DFT results

Formula, Symmetry, Case, Method, Remark, Highest phonon wavenumber at q = 0 (without LO–TO splitting) [cm^-1], observed
Pt₂FeCo, I4̄m2, -, r2SCAN meta-GGA, not the ground state; without LO-TO splitting, 221, -
Au₂MgO₄, I4₁/a, -, r2SCAN meta-GGA, without LO-TO splitting, 627, -
ordered Cs₀.₅Rb₀.₅BrF, I4mm, P = 2 GPa, r2SCAN meta-GGA, without LO-TO splitting, 297, -
B19 PtV, -, "uniaxial [001] strain of +4.5%, laterally clamped", MEAM (force field), without LO-TO splitting, 277, -
W2PtPd3, Pmm2, -, GGA-PBEsol, without LO-TO splitting, 224, -
ordered In₀.₈Ga₀.₂P₀.₄Sb₀.₆, R3m, -, PET-OMat-S (machine-learned potential), without LO-TO splitting, 291, -
Cu₃VY₂, R3̄m, -, PET-OMat-S (machine-learned potential), without LO-TO splitting, 216, -
Ga₃AgBa, I4̄m2, -, HSE06 hybrid DFT, without LO-TO splitting, 172, -
ZrGe, Cmcm, "+3% biaxial strain in the (001) plane, other dimensions held", HSE06 hybrid DFT, without LO-TO splitting, 238, -
RhMnCaP₂, I4̄m2, under uniaxial strain of -0.5% in the [100] direction, MACE-MPA-0 (machine-learned potential), without LO-TO splitting, 323, -
HgKRbP, P6₃mc, -, GGA-PBEsol, without LO-TO splitting, 135, -
NbHf₃CN₃, Pm3̄m, -, PET-OMAD-S (machine-learned potential), without LO-TO splitting, 594, -
Ga₂FeTe₄, P4̄2m, -, GGA-PBEsol, not the ground state; without LO-TO splitting, 229, -
KNaLiP, R3m, -, PET-OMat-S (machine-learned potential), without LO-TO splitting, 324, -
NaCl-type cadmium sulphide, -, -, GGA-PBEsol, without LO-TO splitting, 142, "CdS (F-43m): highest zone-centre phonon = 246 cm⁻¹ (film, 4.1 nm, 100 K, in situ resonant Raman)"
SnPb₄Te₅, R3̄m, under biaxial strain of -3% in the (0001) plane, rev-vdW-DF2, without LO-TO splitting, 129, -
PbNb₅, Cmmm, -, GGA-PBEsol, without LO-TO splitting, 236, -
MnTiBaP₂O, Pmmm, -, r2SCAN meta-GGA, without LO-TO splitting, 500, -
Ir₂HfMg, Fm3̄m, -, r2SCAN meta-GGA, without LO-TO splitting, 311, -
CuAg₅, Pmmm, -, HSE06 hybrid DFT, without LO-TO splitting, 161, -
In3Al2P2Sb3, R3m, on the lattice of In3Ga2P2Sb3, PET-OMAD-S (machine-learned potential), without LO-TO splitting, 340, -
CsKOsO4, I-4, on the lattice of CsRbOsO4, GGA-PBEsol, without LO-TO splitting, 880, -
SC16 gallium arsenide, -, -, GGA-PBEsol, without LO-TO splitting, 248, "GaAs (F-43m): highest zone-centre phonon = 269.1 cm⁻¹ (polycrystal, 295 K, micro-Raman)"
AlCaAsO, P6₃mc, -, PET-MAD-S 1.6+D3(BJ) (machine-learned potential), without LO-TO splitting, 808, -